{"formula": "C5H9NO6S", "sg": "P-1", "case": "+1.5% uniaxial strain along [001]", "xc": "MS-PBEl", "calculated band gap [eV]": 3.61}
{"formula": "TaCoNi2", "sg": "P4/mmm", "xc": "BLYP", "volume [Å³ per atom]": 12.7}
{"formula": "Rb₃Cs₃Cd₆AsP₅", "sg": "P31m", "xc": "DFT (LDA)", "remark": "doubtful: the gap is so narrow that the bands may be crossed or inverted", "calculated smallest direct gap [eV]": 0.018}
{"formula": "Nb₃Co₈Ni", "sg": "P3m1", "case": "under 12 GPa pressure", "xc": "PET-OMat-S (machine-learned potential)", "volume [Å³ per atom]": 11.7}
{"formula": "MgHf₂O₅", "sg": "Cmcm", "xc": "DFT-r2SCAN", "remark": "doubtful", "electron effective mass [electron masses]": 0.51}
{"formula": "TaNi₄Al₅", "sg": "P4/mmm", "xc": "DFT-HSE06", "calculated band gap [eV]": 0.00}
{"formula": "C₈H₁₀N₂O₃", "sg": "Cc", "case": "under 8 GPa pressure", "xc": "r²SCAN+D3(BJ)", "lowest optical phonon at the zone centre (negative if imaginary) [cm⁻¹]": 89.50}
{"formula": "MgZrRuRh", "sg": "P4̄2m", "xc": "DFT-HSE06", "calculated band gap [eV]": 0.00}
{"formula": "Mg₂RhAl₃", "sg": "R3̄m", "case": "under 15 GPa pressure", "xc": "HSE03", "volume [Å³ per atom]": 14.8}
{"formula": "beta-ZrNBr", "xc": "DSH", "calculated band gap [eV]": 2.97}
{"formula": "Nb3Mo3SnGe", "sg": "R3", "xc": "PET-OMAD-S (machine-learned potential)", "elastic constant C44 [GPa]": 95.89, "Poisson's ratio (Hill average)": 0.302, "longitudinal speed of sound in a polycrystal [km/s]": 5.631, "transverse speed of sound in a polycrystal [km/s]": 2.998, "elastic Debye temperature [K]": 392.3}
{"formula": "Ag₈Cu", "sg": "C2/m", "xc": "GFN1-xTB (tight binding)", "volume [Å³ per atom]": 18.4}
{"formula": "C₇H₇NO₃S", "sg": "P1̄", "case": "under 4 GPa pressure", "xc": "PET-MAD-S 1.6+D3(BJ) (machine-learned potential)", "lowest optical phonon at the zone centre (negative if imaginary) [cm⁻¹]": 76.89}
{"formula": "Ga₂Si₂S₅O", "sg": "Cm", "xc": "DD-r²SCANH", "calculated band gap [eV]": 2.30}
{"formula": "Pd3NiSn2Sb6", "sg": "R-3", "case": "+1% biaxial strain in the (10-10) plane", "xc": "DFT-PBEsol", "density of states within about 0.4 eV of the Fermi level [states/eV per atom]": 0.436, "energy relative to the unstrained cell [meV/atom]": 1.205, "mean in-plane stress, positive in tension [GPa]": 0.892}
{"formula": "SrRuTeO₆", "sg": "P3̄1c", "xc": "DFT-HSE06", "calculated band gap [eV]": 1.98}
{"formula": "Pd₅Cu₂Sb", "sg": "I4/mmm", "xc": "PET-OMat-S (machine-learned potential)", "shear modulus (Hill average) [GPa]": 45.15, "Young's modulus (Hill average) [GPa]": 123.1, "elastic constant C11 [GPa]": 209.5, "elastic constant C12 [GPa]": 104.4, "elastic constant C13 [GPa]": 137.4, "elastic constant C33 [GPa]": 171.9}
{"formula": "La₃Pd₄Cd₄", "sg": "Immm", "xc": "DFT-r2SCAN", "elastic Debye temperature [K]": 173.6}
{"formula": "Ta₃MoO₈", "sg": "I4/mmm", "xc": "DFT-HSE06", "magnetic moment [μB per atom]": 0.42}
{"formula": "HgS", "sg": "P3m1", "xc": "DFT-PBEsol", "volume [Å³ per atom]": 25.4, "experiment": "HgS (F-43m): volume 25.05 Å³/atom (diffraction)"}
{"formula": "ScCl₃", "sg": "C2/m", "case": "under 2 GPa pressure", "xc": "MACE-MPA-0+D3(BJ) (machine-learned potential)", "volume [Å³ per atom]": 23.2, "experiment": "ScCl3 (R-3) at ambient pressure: volume 26.11 Å³/atom (293 K, diffraction)"}
{"formula": "scheelite-type BaMoO4", "sg": "I41/a", "case": "-1.5% biaxial strain in the (001) plane", "xc": "DFT-r2SCAN", "calculated smallest direct gap [eV]": 4.505, "experiment": "unstrained BaMoO4 (scheelite, I41/a): optical gap 4.3 eV (powder, solid-state synthesis at 900 C, crystallite size 154 nm, UV-Vis absorption)"}
{"formula": "MgAg₂SiTe₄", "sg": "I4̄2m", "xc": "DFT-PBEsol", "electron effective mass [electron masses]": 0.09}
{"formula": "TiTaCo₃Ir", "sg": "R3m", "xc": "DFT-PBEsol", "density of states within about 0.2 eV of the Fermi level [states/eV per atom]": 1.464, "spin polarisation near the Fermi level [%]": -2.03, "largest spin moment on one atom [μB]": 0.351}